First-principles data

With r²SCAN+rVV10, we obtain for rhombohedral TiTa₄S₁₀ [R3m] an E_f of -1.24 eV/atom.
Calculations on Co3Al3Si [R-3m] with r²SCAN, from the Fermi surface yield an average plasma frequency of 5.45 eV.
With r²SCAN, we obtain for the (10-13) hexagonal Ta₄SiC₂ surface [P6₃/mmc] a surface energy of 2.77 J m-2.
With HSE06, we obtain for tetragonal PrAgOSe [P4/nmm] an E_f of -2.04 eV/atom.
With r²SCAN+rVV10, we obtain for hexagonal CdMoN₂ [P6₃mc] a bulk modulus of 209 GPa.
With r²SCAN, we obtain for tetragonal UCoGa₅ [P4/mmm] a lowest energy change on exchanging the positions of two dissimilar atoms of 2.44 eV.
With r²SCAN, we obtain for the (001) orthorhombic LuMnSn₂ surface [Pbam] (remark: on (001), next to Lu and Mn) a dissociative chemisorption energy of H₂O with fragments on neighbouring sites at the r²SCAN level of -2.61 eV.
With r²SCAN+rVV10, we obtain for the (01-12) trigonal Ra₅Nb₄O₁₅ surface [P-3m1] a surface energy of 0.99 J m-2.
With r²SCAN, we obtain for CaAu2 [Imma] an E_f of -0.76 eV/atom.
Calculations on the (10-1) monoclinic ordered In₁.₇₅Al₀.₂₅Se₅ surface [Cm] with r²SCAN+rVV10 yield a surface energy of 0.15 J m-2.
With r²SCAN+rVV10, we obtain for 3R-zirconium dichloride an atomic volume of 21.4 Å^3/atom. As measured, it has a volume of 21.33 Å³/atom (diffraction).
With RPBE, we obtain for the (102) tetragonal BaMg₄Si₃ surface [P4/mmm] a RPBE adsorption energy of H of -0.50 eV.
Calculations on tetragonal ScZr₄N₅ [I4/m] with r²SCAN yield an atomic volume of 11.9 Å^3/atom.
With r²SCAN, we obtain for Ce4Ni3Pt [Pmm2] a crystal density of 8.91 g/cm3, an energy above the convex hull of competing phases of 108 meV/atom, a cohesive energy of 4.93 eV/atom and a Fermi-level density of states of 2.06 per eV per atom.
With r²SCAN, we obtain for the (20-1) tetragonal Ba₂₄CuSn₇O₄₀ surface [I-4] a surface energy of 0.68 J m-2.
With r²SCAN, we obtain for orthorhombic DyPdGe [Imm2] an average energy of a set of vacancies of 1.74 eV.